Calculated properties

Br6 K2 Pb1 [No. 87] | HSE06 | volume 35.6 A^3/atom
Al3 Cu12 Ti1 [No. 42], +0.5% uniaxial strain along [100] | EAM (force field) (remark: doubtful: it relaxed to a cell whose proportions differ from the given one's by over 8%) | volume 13.4 A^3/atom
Ag1 Cu1 In5 [No. 107] | r²SCAN | volume 21.9 A^3/atom
Ta1 W5 [No. 123], -1% biaxial strain in the (001) plane | PET-OMAD-S (machine-learned potential) | volume 15.8 A^3/atom
C15H10O2 [P-1] | r²SCAN+D3(BJ) | volume 9.2 A^3/atom [experimental value: volume 9.78 Å³/atom (296 K, diffraction)]
CuGa2PS2 [I-4m2] | r²SCAN | volume 19.2 A^3/atom
Bi5 Ir2 O12 [No. 12] | MACE-MPA-0 (machine-learned potential) | volume 15.0 A^3/atom
H2 Hg2 O3 [No. 164] | r²SCAN+D3(BJ) | volume 11.9 A^3/atom
Ag4 Al1 Ga1 Y6 [No. 12], +1.6% biaxial strain in the (010) plane | HSE06 | volume 24.4 A^3/atom
As1 K2 O4 Y1 [No. 10] | GGA-PBEsol | volume 14.9 A^3/atom
Cu11 Mn3 [No. 12] | SevenNet-l3i5 (machine-learned potential) | volume 12.3 A^3/atom
Ta5 W4 [No. 164] | PET-OMat-S (machine-learned potential) | volume 17.2 A^3/atom
chalcopyrite BeCN2 | r²SCAN | volume 6.1 A^3/atom
Au1 Ba1 Sn3 [No. 107], -1% biaxial strain in the (001) plane | r²SCAN | volume 28.3 A^3/atom [experimental value: unstrained Au1 Ba1 Sn3 (I4mm): volume 27.75 Å³/atom (293 K, diffraction)]
Ga3PAs2 [C2/c] | GFN1-xTB (tight binding) | volume 19.2 A^3/atom
Ge2 Ni1 Pt1 Zr2 [No. 160] | GGA-PBEsol | volume 17.9 A^3/atom